First-principles data

Al2GaInP4 (space group Amm2, #38) by GFN1-xTB (tight binding) -> average volume per atom 22.7 Å³ per atom
FeBaSO6 (space group P312, #149) by r²SCAN -> average volume per atom 12.5 Å³ per atom
manganese metal (space group R-3m, #166), P = 15 GPa by r²SCAN-L -> average volume per atom 10.1 Å³ per atom [measured: Mn (I-43m) at ambient pressure: volume = 12.20 Å³/atom (diffraction)]
Al4Ta2Hf (space group I4/mmm, #139) by SevenNet-0 (machine-learned potential) -> average volume per atom 17.8 Å³ per atom